[SCAN] InAl₂P₃ in I4̄m2, no. 119: calculated direct band gap = 2.105 eV
[DFT-PBE] rocksalt MgO, -3.6% biaxial strain in the (111) plane: calculated direct band gap = 4.632 eV; vs lab value: unstrained MgO (Fm-3m): band gap = 7.8 eV